DFT results

Sc₂ZrAs₂Se₂ (Pmmm) by AM05 → density of states within about 0.4 eV of the Fermi level 0.366 states/eV per atom
HfTiPd₂Cd₂Zn₂ (Pmm2), 1 + 1 superlattice by PET-MAD-S 1.6 (machine-learned potential) (remark: doubtful) → energy of formation -0.25 eV per atom
Mg2SnGeO6 (Cm), 1 + 1 superlattice by PBEsol → mean distance from Ge to its 4 nearest neighbours 1.801 Å, mean distance from Sn to its 4 nearest neighbours 2.056 Å
InGaSTe, 2D sheet, two layers, turned 180°, S over Te by PBE+D3(BJ) (remark: doubtful) → electron affinity 3.68 eV
platinum disulphide, 2D sheet, two layers, turned 180°, S over a deeper S by PET-OMat-S+D3(BJ) (machine-learned potential) → binding energy of the two layers 0.469 J/m²
Hf₂CoP (P2₁/m) by PBE → mean distance from Hf to its 7 nearest neighbours 2.723 Å
NaLiSb₂Se₄ (Pmm2), 3 + 3 superlattice by r2SCAN (remark: doubtful: differences from other cells or methods may come from unequal k-meshes, smearings or other settings) → mean distance to the nearest neighbour 2.795 Å
GaAlAsP (R3m), 2 + 2 superlattice by PET-MAD-S 1.6 (machine-learned potential) → volume 21.6 Å³ per atom
LaPd₂GaSb (P4/nmm), 1 + 1 superlattice by optB88-vdW → volume 21.9 Å³ per atom
Cs2CdPbBr6 (P4/mmm), 2 + 2 superlattice by PBEsol+D3 → volume 35.5 Å³ per atom
HfTiGe₂ (Pmma) by PBEsol → density 9.092 g/cm³, mean distance to the nearest neighbour 2.681 Å, lattice constant a 7.568 Å, lattice constant b 3.793 Å, lattice constant c 4.729 Å, mean distance from Hf to its 12 nearest neighbours 2.914 Å
AsSbSe2Te, sheet, two layers, turned 180°, Se over As by HSE06@PBE → theoretical band gap 0.82 eV
VSnS₄ (P2/m) by PBE+D3(BJ) → energy of formation -0.64 eV per atom
Ag₅CuInSn (Pmm2), 1 + 1 superlattice by rSCAN → density of states within about 0.4 eV of the Fermi level 0.277 states/eV per atom
ZrSSe, sheet, two layers, turned 180°, Se over S by PBE+D3(BJ) → lattice constant a 3.691 Å, mean distance to the nearest neighbour 2.598 Å, height between the outermost atoms 9.508 Å, spacing of the two layers' centres 6.459 Å
Ag₂YInTe₄ (P222₁), 2 + 2 superlattice by PET-OMat-S (machine-learned potential) → shear modulus (Hill average) 7.85 GPa, Young's modulus (Hill average) 21.90 GPa, Poisson's ratio (Hill average) 0.395, longitudinal speed of sound in a polycrystal 2.920 km/s, transverse speed of sound in a polycrystal 1.216 km/s, elastic Debye temperature 123.6 K
V3Mn3Pb2 (P-6m2) by PET-OMat-S (machine-learned potential) → shear modulus (Hill average) 50.05 GPa, Young's modulus (Hill average) 127.5 GPa, elastic constant C11 132.3 GPa, elastic constant C12 54.27 GPa, elastic constant C13 67.65 GPa, elastic constant C33 234.3 GPa
CsRbAu₂Te₂ (Pmm2), 1 + 1 superlattice by PBEsol → energy of formation -0.63 eV per atom
InGaS₂, 2D sheet, two layers, parallel, S over S by LDA (remark: doubtful) → electron affinity 5.08 eV
Al₂PbGeI₂, 2D sheet, two layers, turned 180°, I over Al by LDA → density of states within about 0.2 eV of the Fermi level 0.347 states/eV per atom
WSeTe, 2D sheet, two layers, turned 180°, Te over a hollow by LDA (remark: doubtful) → ionization potential 5.53 eV
TaNbW₂Ge₂Si₆ (Pm), 1 + 1 superlattice by PBEsol → density of states within about 0.4 eV of the Fermi level 0.253 states/eV per atom
WSSe, 2D sheet, two layers, turned 180°, Se over a hollow by HSE06 → theoretical band gap 1.64 eV
In₂PAs (P4̄m2) by PBEsol → volume 26.8 Å³ per atom
6R-TaSe2 (R3m) by PBE+D3(BJ) → volume 20.9 Å³ per atom [measured: TaSe2 (P63/mmc): volume = 21.75 Å³/atom (diffraction)]
GaB₂N₃ (P3m1) by LDA (remark: doubtful: it includes the strain energy of another functional's geometry) → energy of formation -0.85 eV per atom
germanium(II) selenide, 2D sheet, two layers, turned 180°, Ge over Ge by PBE+SOC (remark: doubtful) → electron affinity 4.35 eV
HfZrSn₂O₈ (P2₁), 2 + 2 superlattice by mBJ → hole mass (harmonic mean over directions) 2.086 m_e
Fe₂Rh₂N (P4/mmm) by PBE → density 9.183 g/cm³, mean distance to the nearest neighbour 2.112 Å, lattice constant a 3.883 Å, lattice constant c 3.975 Å, mean distance from Rh to its 2 nearest neighbours 2.367 Å
HfSeS (P3̄m1), 4 + 4 superlattice by PET-OMAD-S+D3(BJ) (machine-learned potential) → bulk modulus 46 GPa
tantalum disulphide, 2D sheet, two layers, turned 180°, S over S by rev-vdW-DF2 → work function 5.29 eV
VSSe, 2D sheet, two layers, turned 180°, Se over Se by revPBE → net moment 0.20 μB per atom